Calculations on NbCo3 (space group P63mc) with r2SCAN+D3 yield a lattice constant a of 4.693 Å and a lattice constant c of 15.532 Å.
Measurements on WOCl4 (I4) find a = 8.463, c = 3.989 Å (tetragonal, X-ray powder diffraction). Calculations on WOCl₄ (space group #79) with HSEsol yield a lattice constant a of 8.928 Å and a lattice constant c of 3.902 Å.
Experimentally, ZrW2O8 (P213) has a = 9.18 Å (cubic, 2 K, high-resolution powder diffraction). Calculations on ZrW2O8 (space group P213) with r2SCAN+D3 (remark: D3 may have made this false) yield a lattice constant a of 9.190 Å.
In the lab, BeO (P63mc) shows a longitudinal speed of sound of 11910 m/s (porosity 0.006), a transverse speed of sound of 7.41 km/s (298 K) and a Debye temperature of 1173 K. Calculations on wurtzite BeO (space group #186) with rev-vdW-DF2 yield a longitudinal speed of sound of 11.9 km/s, a transverse speed of sound of 7.26 km/s and a Debye temperature of 1248 K.
As measured, Mn3B4 (Immm) has a volume of 8.24 Å³/atom (diffraction). With optB86b-vdW, we obtain for Mn₃B₄ (space group #71) a volume of 8 Å³/atom.
Measurements on HfRh (Pm-3m) find a volume of 16.80 Å³/atom (diffraction). Calculations on HfRh (space group #221) with PBE yield a volume of 17 Å³/atom.
Experimentally, Cr5B3 (I4/mcm) has a formation enthalpy of -248.9 kJ/mol (tetragonal, 298 K). With RPBE, we obtain for Cr5B3 (space group I4/mcm) a formation energy of -0.4 eV/atom.
Calculations on ZnCo₂O₄ (space group #227) with r²SCAN yield a cohesive energy of 4.68 eV per atom.
In the lab, ThOTe (P4/nmm) shows a volume of 21.47 Å³/atom (diffraction). Calculations on ThOTe (space group #129) with PBE0 (remark: it relaxed far from the starting structure) yield a volume of 24 Å³/atom.
As measured, Bi3O4Cl (C2/c) has a volume of 18.66 Å³/atom (293 K, diffraction). With vdW-DF3-opt2, we obtain for Bi₃O₄Cl (space group #15) a volume of 19 Å³/atom.
As measured, EuSe (Fm-3m) has a zone-centre TO phonon of 127.8 cm⁻¹ (cubic, 300 K, IR measurement). With optB86b-vdW, we obtain for rocksalt EuSe (remark: without LO-TO splitting) a highest zone-center phonon frequency of 146 cm-1.
Experimentally, V2O3 (R-3c) has a shear modulus of 80.18 GPa (α-Al2O3 type (trigonal), single crystal, 273 K, Hill average, ultrasonic pulse) and a Poisson's ratio of 0.294 (α-Al2O3 type (trigonal), single crystal, 298 K, Hill average, ultrasonic pulse). Calculations on corundum-type V₂O₃ (space group #167) with PBE+U yield an isotropic shear modulus of 87.0 GPa, an isotropic Young's modulus of 227 GPa and an isotropic Poisson's ratio of 0.307.